Calculated properties

AsNa [P4/mmm, no. 123] was studied in PBEsol, where its formation energy equals -0.23 eV per atom. Experiment gives AsNa (P212121) a formation enthalpy of -96.2 kJ/mol (single crystal, 298.15 K). Ga2InO6Sc [R3, no. 146] (-1.2% strain applied along the [1-100] axis) was studied in MACE-MPA-0 (machine-learned potential), where its energy relative to the unstrained cell equals 1.017 meV/atom and its uniaxial stress, positive in tension equals -2.421 GPa. Within PET-OMat-S (machine-learned potential), TiMoAl6 [C2/m] (remark: without LO-TO splitting) is found to have a highest zone-center phonon of 365 cm⁻¹. AgMgP [P-62m, no. 189] was studied in PBE (remark: without LO-TO splitting), where its highest zone-center phonon equals 287 cm⁻¹. Within PBE+D3(BJ), high quartz (silicon(IV) oxide) (-3% (0001) biaxial strain, out-of-plane dimension fixed) is found to have an energy relative to the unstrained cell of 19.86 meV/atom and a mean in-plane stress, positive in tension of -8.053 GPa. Ag3Sb [Pmm2, no. 25] ((001) plane strained biaxially by -0.5%) was studied in PBEsol (remark: doubtful), where its energy relative to the unstrained cell equals 0.367 meV/atom. Within r2SCAN, IrPdSi4Ti2 [Pm, no. 6] (-0.75% strain applied along the [010] axis) is found to have a density of states within about 0.2 eV of the Fermi level of 0.496 states/eV per atom, an energy relative to the unstrained cell of 0.313 meV/atom and a uniaxial stress, positive in tension of -0.829 GPa. Mg3SSe2 [I-4m2] was studied in r2SCAN, where its bulk modulus equals 53 GPa. Within rigid-ion Morse (force field), MgZnO2 [R-3m] is found to have a shear modulus (Hill average) of 106.8 GPa, a Young's modulus (Hill average) of 267.1 GPa and an energy relative to the I-42d structure of -116.2 meV/atom. Within PBE, ordered Sn0.5Si0.5O2 [C2221, no. 20] (in the unit cell of GeSiO4) is found to have a bulk modulus of 20 GPa. Within PBE, Mg2O3Zn [C2/m, no. 12] ((001) plane strained biaxially by +1.5%) is found to have a longest distance from O to its first shell of neighbours of 2.183 Å and a strain normal to the (001) plane of -0.795 %. GdNiCu8Ge2 [I41/amd] was studied in PBE+U, where its volume equals 14.0 Å³ per atom. Within PBEsol, ordered SrHf0.5Zr0.5O3 [P4/mmm, no. 123] (in the unit cell of Ba2HfZrO6) is found to have a mean distance to the nearest neighbour of 2.249 Å and a mean distance from the Sr site to its 12 nearest neighbours of 2.945 Å. MnZn3 [Pm-3m, no. 221] was studied in PET-OMat-S (machine-learned potential) (remark: not the ground state), where its lowest optical phonon at the zone centre (negative if imaginary) equals 156.6 cm⁻¹. ordered Ga0.5Al0.5P [P3m1, no. 156] (-1% strain applied along the [11-20] axis) was studied in PBEsol (remark: without LO-TO splitting), where its highest zone-center phonon equals 439 cm⁻¹. Within PET-MAD-S 1.6+D3(BJ) (machine-learned potential), ZnS [P3m1] (+2.25% shear strain between [1-100] and [11-20]) is found to have an energy relative to the unstrained cell of 0.954 meV/atom and a shear stress of 0.748 GPa. Within PBEsol, ordered Mg0.5Cd0.5Ga0.5Al1.5O4 [R3m, no. 160] (in the unit cell of MgZnGaAl3O8) is found to have a calculated smallest direct gap of 3.475 eV. Within PBE+D3(BJ), Mo2ReS8W [P3m1, no. 156] is found to have a lattice constant a of 3.149 Å, a lattice constant c of 24.03 Å, a density of 6.585 g/cm³ and a mean distance to the nearest neighbour of 2.400 Å. Within PBEsol, Sc3AlO6 [R3] is found to have a formation energy of -3.44 eV per atom. Within PBE, α′-Ag3In [Pm-3m] is found to have a volume of 19.0 Å³ per atom. Experimentally, it has a volume of 17.79 Å³/atom (diffraction). Within GFN1-xTB (tight binding), ordered Sn0.25Ge0.5Si0.25 [Cm, no. 8] (-1.5% strain applied along the [100] axis) is found to have a volume of 25.3 Å³ per atom. Within PBE+D3(BJ), S2Se4Ti2V [C2/m, no. 12] (in the unit cell of VSn2S2Se4) is found to have a mean distance to the nearest neighbour of 2.468 Å and a mean distance from the Ti site to its 6 nearest neighbours of 2.587 Å. A 2D slab of As3Bi2Br3Ga2 (in the unit cell of Bi2In2As3Br3) was studied in rVV10 (remark: doubtful), where its ionization energy equals 5.87 eV. Within PBE+D4, ordered K0.5Li0.5Te [P63/mmc, no. 194] (1.5 GPa) is found to have a volume of 31.4 Å³ per atom. HfZrO4 [Pmmn] (+0.75% biaxial strain in the (001) plane) was studied in PBEsol, where its volume equals 11.1 Å³ per atom. Within PBEsol, C4MoSi3 [P3m1, no. 156] (shear strain of +1.5% between the [11-20] and [1-100] directions) is found to have a density of states within about 0.2 eV of the Fermi level of 0.264 states/eV per atom, an energy relative to the unstrained cell of 0.792 meV/atom and a shear stress of 1.696 GPa. cubic gallium monoarsenide ((110) plane strained biaxially by +2%) was studied in HSE06@PBE, where its calculated smallest direct gap equals 0.827 eV. In experiments on unstrained GaAs (F-43m), the band gap is 1.43 eV (bulk). ordered Ga0.25Sc0.5In0.25N [I4/mmm, no. 139] was studied in PBEsol, where its formation energy equals -0.97 eV per atom. Within PBEsol, ordered Mg0.5Zn0.5WO4 [P2, no. 3] (+2.4% strain applied along the [001] axis) is found to have a lattice constant a of 4.647 Å, a lattice constant b of 5.658 Å, a lattice constant c of 5.048 Å, a density of 7.323 g/cm³, a mean distance to the nearest neighbour of 1.886 Å and a shortest distance from Zn to its first shell of neighbours of 2.032 Å. cubic perovskite potassium magnesium hydride was studied in HSEsol, where its calculated band gap equals 3.46 eV. ordered Hg0.25Zn0.75S [P3m1, no. 156] was studied in LDA, where its electron effective mass equals 0.10 electron masses. Within Tersoff (force field), 4H-carborundum (+3.6% (0001) biaxial strain, out-of-plane dimension fixed) is found to have an energy relative to the unstrained cell of 46.87 meV/atom and a mean in-plane stress, positive in tension of 18.62 GPa.